First-principles data

ZnP2 (space group R3m) was studied in optPBE-vdW, where its volume equals 16.9 Å³/atom. In experiments on ZnP2 (P43212), the volume is 19.82 Å³/atom (diffraction).

Within DFT-PBEsol, CrFe2Ru (space group I4/mmm) (remark: doubtful) is found to have an elastic constant C12 of 223.0 GPa, an elastic constant C13 of 168.2 GPa, an elastic constant C33 of 371.1 GPa, an elastic constant C44 of 197.3 GPa, a largest spin moment on one atom of 1.095 μB and a Poisson's ratio (Hill average) of 0.249.

Within HSE12s, trigonal AsSe<sub>2</sub> (space group No. 164) is found to have a density of states within about 0.2 eV of the Fermi level of 0.541 states/eV per atom.

tetragonal SnLa<sub>3</sub>O<sub>2</sub> (space group No. 139) was studied in DFT (r2SCAN), where its lattice constant a equals 4.822 Å, its lattice constant c equals 12.22 Å, its density equals 6.631 g/cm³ and its mean distance to the nearest neighbour equals 2.603 Å.

Cd8SeTe7 (space group Pmm2) was studied in DFT (r2SCAN), where its hole mass (harmonic mean over directions) equals 0.239 m_e.

Within DFT-PBEsol, monoclinic Al<sub>3</sub>Ga<sub>3</sub>Sb<sub>2</sub>PAs<sub>3</sub> (space group No. 8) (ε_[100] = +1.5%, uniaxial) is found to have a volume of 24.4 Å³/atom.

monoclinic C<sub>6</sub>Cl<sub>4</sub>BrNO (space group No. 4) was studied in HLE16 (remark: doubtful), where its mean electronic relative permittivity equals 2.873 and its long-wavelength refractive index (mean over directions) equals 1.695.

Within DFT-PBEsol, Fe2PdMn6 (space group C2/m) (remark: not the ground state; doubtful) is found to have a net moment of 0.18 μB/atom.

monoclinic CdAu<sub>2</sub>SiS<sub>3</sub>Se (space group No. 8) was studied in DFT (r2SCAN), where its volume equals 23.1 Å³/atom.

tetragonal PbSr<sub>4</sub>Se<sub>5</sub> (space group No. 139) was studied in SevenNet-l3i5 (machine-learned potential), where its elastic constant C44 equals 14.30 GPa, its Poisson's ratio (Hill average) equals 0.285, its longitudinal speed of sound in a polycrystal equals 3.686 km/s, its transverse speed of sound in a polycrystal equals 2.019 km/s and its elastic Debye temperature equals 213.2 K.

Within DFT-PBEsol, trigonal HfSrN<sub>2</sub>O<sub>8</sub> (space group No. 147) (remark: doubtful) is found to have a mean electron mass of 3.69 m_e.

Rh6NiCu (space group C2/m) was studied in hybrid DFT (HSE06), where its volume equals 13.2 Å³/atom.